Simulation summary

Ir, substitutional platinum atom, 1 in 27 | PBE | DOS near EF (about ±0.4 eV): 0.886 states/eV per atom
NbWSSe3 (Pmm2, orthorhombic) | rVV10 | DOS near EF (about ±0.4 eV): 0.441 states/eV per atom
TaTiAl8 (P2/m, monoclinic), gallium-for-aluminum substitution (site 1 of 4), 1 in 32 | PBE | energy of substitution: 0.1 eV
NaLiTa2O6 (R3, rhombohedral) | PBEsol | average volume per atom: 11 Å³ per atom
CGeSi4 (Imm2, orthorhombic) | PBEsol (remark: doubtful) | DOS near EF (about ±0.2 eV): 0.079 states/eV per atom
NaFeN (Cmc2_1, orthorhombic), neutral vacancy on the iron sublattice, under -1% of biaxial strain in the (10-10) plane (on the ordered crystal's own axes), 24-atom cell | PBE (remark: doubtful: the moment doesn't fit the electron count, so bands are partly filled on this k-mesh) | M_tot per cell: 0.873 μ_B | maximum spin magnetic moment on a single atom: 0.243 μ_B
GaN | MACE-MPA-0 (machine-learned potential) | formation energy from the elements: -0.5 eV per atom; vs measured: formation enthalpy -37.7 kcal/mol (N2 equilibrium pressure)
HfTe2 (C2/m, monoclinic) | PBE+D3(BJ) | average volume per atom: 29 Å³ per atom
WMo3TeS7 (Pm) | LDA | DOS near EF (about ±0.4 eV): 0.326 states/eV per atom
AlGaB4N6 (Pm, monoclinic), zinc-for-boron substitution (site 1 of 4), 1 in 8 | r2SCAN | lattice parameter along the a axis: 4.897 Å | length of lattice vector b: 2.832 Å | lattice parameter c: 6.899 Å | mean distance between the dopant and its 4 nearest neighbours: 1.902 Å | relative change in mean atomic volume: 5.976 %
Ge4H, sheet, with F for the outermost H | HSE06 | IP: 7.4 eV
In3GaTe2Se2 (P3m1, trigonal), neutral antisite indium on the tellurium sublattice (next to 3 Ga), 32-atom cell | PBE+D3(BJ) (remark: doubtful: the moment doesn't fit the electron count, so bands are partly filled on this k-mesh) | M_tot per cell: 0.666 μ_B | maximum spin magnetic moment on a single atom: 0.061 μ_B
Sb4AsTe4Br, neutral Te vacancy (site 2 of 4) in a sheet, 20-atom cell, from the pure elements | PBE (remark: doubtful: it includes the strain energy of another functional's geometry) | energy of formation: 1.1 eV
Pd2Ni3 (C2/m, monoclinic) | PBE | lattice parameter along the a axis: 8.763 Å | length of lattice vector b: 2.668 Å | lattice parameter c: 6.447 Å | density ρ: 10.09 g/cm3 | mean nearest-neighbour (NN) spacing: 2.546 Å | β angle of the conventional unit cell: 121.9 °
Bi2Si3O9 (P63/m) | HSE06@PBE | calculated largest Eg near the Fermi energy: 4.863 eV | calculated E_LUMO − E_HOMO: 4.863 eV
CoFe, (010) film, about 10 Å thick ({110} on the underlying cubic axes), with Cu for the outermost Fe | PBEsol | DOS near EF (about ±0.2 eV): 0.996 states/eV per atom | spin polarisation near the Fermi level: -61.99 % | maximum spin magnetic moment on a single atom: 2.618 μ_B
NbSi3C4 (P3m1), Ga substituting for Nb, 1 in 4 | r2SCAN (remark: doubtful) | energy of substitution: -0.1 eV
SrCaAl2O6 (P4/mmm, tetragonal), neutral vacancy on the oxygen sublattice (site 1 of 2), 30-atom cell | AM05 (remark: doubtful) | DOS near EF (about ±0.4 eV): 0.480 states/eV per atom
ZrSe2 (Pca2_1, orthorhombic), (1 0 0) surface, 6.7 Å film | PBE | E_vac − E_CBM: 3.3 eV; vs measured: ZrSe2 (P-3m1): electron affinity 5.02 eV ((001) face, photoemission threshold minus known band gap)
Sr2ZrTiO6 (I4/m), (100) surface, 8.5 Å film | PBEsol (remark: doubtful: it includes the strain energy of another functional's geometry) | E_surf: 1.2 J/m²
PdNiGe2 (Pmn2_1, orthorhombic), (0 1 0) surface, 16.7 Å film | PBEsol | E_vac − EF: 4.7 eV
Rb2CO3 (P6_3/mcm, hexagonal), (10-11) surface, 4.1 Å film | PBE0@PBE | calculated direct gap Eg,dir: 4.886 eV
TiMo3N4 (P6_3/mmc, hexagonal) | PBEsol | lattice parameter along the a axis: 5.664 Å | lattice parameter c: 5.590 Å | density ρ: 8.377 g/cm3 | mean nearest-neighbour (NN) spacing: 2.144 Å | mean bond length at the Ti site for 6-fold coordination: 2.137 Å
In5AlSb6 (Pm, monoclinic) | LDA | mean bond length at the In site for 4-fold coordination: 2.793 Å